First-principles data

We ran HSEsol on FeMn₅Ni₈Pt₂ (space group P-1, No. 2) (-1% biaxial strain in the (001) plane) and found that its calculated energy band gap is 0.00 eV.
When Ge₃S₄Te₂ (space group P3m1, No. 156) (+1% biaxial strain in the (0001) plane, other dimensions held) is calculated with HSE06+D3(BJ), the calculated energy band gap is 0.00 eV.
We ran hybrid DFT (HSE06) on huanzalaite (magnesium tungstate) (-1.5% uniaxial strain along [010], other dimensions held) and found that its calculated energy band gap is 4.91 eV. Experimentally, unstrained MgWO4 (P2/c) has a band gap of 4.95 eV (77 K, excitation threshold of thermally stimulated luminescence).
We ran DFT (PBEsol) on BrCl₃GaNa (space group Cm, No. 8) (-2.4% uniaxial strain along [010]) and found that its calculated energy band gap is 3.67 eV.
When Ba3Pb2Nb4O15 (space group P3m1) is calculated with hybrid DFT (HSE06), the calculated energy band gap is 4.17 eV.
When Pt₃ReSc₂Si₄ (space group P-4m2, No. 115) is calculated with hybrid DFT (HSE06), the calculated energy band gap is 0.00 eV.
When AgAuMo₁₆ (space group C2/m, No. 12) (+0.8% uniaxial strain along [100]) is calculated with hybrid DFT (HSE06), the calculated energy band gap is 0.00 eV.
When Se₆Ti₂W (space group C2/m, No. 12) is calculated with hybrid DFT (HSE06), the calculated energy band gap is 0.00 eV.
We ran hybrid DFT (HSE06) on Au₂GaY₄Zn (space group R-3m, No. 166) and found that its calculated energy band gap is 0.00 eV.
When CoIr₉Ru₂ (space group P4/mmm, No. 123) (-0.5% biaxial strain in the (100) plane) is calculated with DFT (r2SCAN), the calculated energy band gap is 0.00 eV.
We ran hybrid DFT (HSE06) on h-Al₂Ti (at 3 GPa) and found that its calculated energy band gap is 0.00 eV.
When Mo₂NbW (space group Fm-3m, No. 225) is calculated with DFT (LDA), the calculated energy band gap is 0.00 eV.
We ran DD-r²SCANH on Br₄C₆S₄ (space group P2₁/c, No. 14) and found that its calculated energy band gap is 3.10 eV.
When hafnium silicate (space group P-4m2, No. 115) is calculated with GW (G0W0 from PBE), the calculated energy band gap is 4.11 eV. Experiment gives HfSiO4 (amorphous) a band gap of 6.0 eV.
We ran B1WC on BaAu2HfTe4 (space group I222) and found that its calculated energy band gap is 1.95 eV.
We ran DFT (PBEsol) on In₃ScTi₂ (space group Cmmm, No. 65) (on the lattice of ScZr2In3) and found that its calculated energy band gap is 0.00 eV.